First-principles data

Formula & Symmetry & Case & experimental value & Method & Result \\
\hline
CsCr$_5$Te$_6$Se$_2$ & C2/m & - & - & DFT (PBE) & largest atomic magnetic moment 2.90 μB; saturation magnetization 0.09 T; ferromagnetic stabilization energy relative to the lowest competing magnetic order -8 meV per magnetic atom \\
VF2 & Pa-3 & - & VF2 (P42/mnm): volume = 12.44 Å³/atom (diffraction) & r2SCAN+U & mean atomic volume 11.3 Å³ per atom \\
Ba8PdTe5O24 & R3m & - & - & r2SCAN meta-GGA & mean atomic volume 15.2 Å³ per atom \\
ScCuSn & P63mc & - & - & r2SCAN meta-GGA & bulk modulus B$_0$ 93 GPa \\
CsNbN$_2$ & I$\bar{4}$2d & - & - & the RPA on formation and cohesion (on PBE's orbitals) & formation energy from exact exchange plus RPA correlation (EXX+RPA) -0.79 eV/atom; cohesive energy E$_{coh}$ from ACFDT-RPA 5.07 eV/atom \\
PbCu(AsO$_4$)(OH) & Pnma & - & - & r2SCAN meta-GGA & calculated E$_g$ (direct) 1.24 eV \\
TlBiO$_2$Br & P4/mmm & - & - & r2SCAN+rVV10 & mean atomic volume 19.8 Å³ per atom \\
zinc(II) sulfide & I$\bar{4}$3d & - & - & r2SCAN meta-GGA & net magnetic moment μ 0.00 μB/atom \\
Rb2Ac2ZnTe5 & C2/m & - & - & r2SCAN+rVV10 & theoretical density 5.42 g cm⁻³; atomisation energy per atom 3.84 eV/atom \\
LaMn$_2$Al$_2$ & I4/mmm & - & - & r2SCAN meta-GGA & net magnetic moment μ 0.00 μB/atom \\
NaPr(CO$_3$)$_2$ & Pmc2$_1$ & - & - & DFT (PBE) & mean atomic volume 12.1 Å³ per atom \\
Pt$_2$Sn$_4$Bi$_3$ & R$\bar{3}$m & - & - & r2SCAN meta-GGA & mean atomic volume 26.9 Å³ per atom \\
LuSe$_2$ & P2$_1$/c & - & - & r2SCAN+rVV10 & theoretical density 8.43 g cm⁻³; E$_{compound}$ − E$_{competing}$ phases 61 meV atom⁻¹; atomisation energy per atom 5.02 eV/atom \\
ScNi5 & P6/mmm & - & - & r2SCAN meta-GGA & theoretical density 7.50 g cm⁻³; E$_{compound}$ − E$_{competing}$ phases 14 meV atom⁻¹; atomisation energy per atom 4.81 eV/atom; total DOS at the Fermi energy 0.71 per eV per atom \\
Pd$_2$CuGe & Fm$\bar{3}$m & - & - & r2SCAN meta-GGA & net magnetic moment μ 0.00 μB/atom \\
KSrRu4As4 & P4/mmm & - & - & r2SCAN meta-GGA & bulk modulus B$_0$ 60 GPa \\
MgBe$_2$P$_2$ & P$\bar{3}$m1 & - & - & the RPA on formation and cohesion (on PBEsol's orbitals) & formation energy from exact exchange plus RPA correlation (EXX+RPA) -0.61 eV/atom; cohesive energy E$_{coh}$ from ACFDT-RPA 3.51 eV/atom \\
MnCuAl$_2$ & Fm$\bar{3}$m & no spin & - & r2SCAN meta-GGA & mean atomic volume 12.3 Å³ per atom \\
AgVP$_2$S$_6$ & P2/c & - & - & r2SCAN+rVV10 & calculated E$_g$ (direct) 0.48 eV \\
BiMnO3 & Pnma & - & - & r2SCAN+U+rVV10 & mean atomic volume 12.0 Å³ per atom \\
Cs$_3$RbSn$_4$ & R3m & - & - & r2SCAN meta-GGA & net magnetic moment μ 0.00 μB/atom \\
manganese(II) orthosilicate & Pnma & double counting: following, kelvin: 600 & - & PBEsol+DMFT at 600 K & smaller of the magnetic-ion shares of the valence and conduction band edge states in DMFT, taken as 0 when no gap exists or a wide band sets it 0.0 % \\
Ba$_3$Sn$_2$O$_7$ & I4/mmm & - & - & r2SCAN meta-GGA & theoretical density 6.81 g cm⁻³; E$_{compound}$ − E$_{competing}$ phases -1 meV atom⁻¹; atomisation energy per atom 5.26 eV/atom \\
Li$_2$Ba$_2$Te$_3$ & R$\bar{3}$m & - & - & DFT (PBE) & theoretical density 4.52 g cm⁻³; E$_{compound}$ − E$_{competing}$ phases 15 meV atom⁻¹; atomisation energy per atom 3.51 eV/atom \\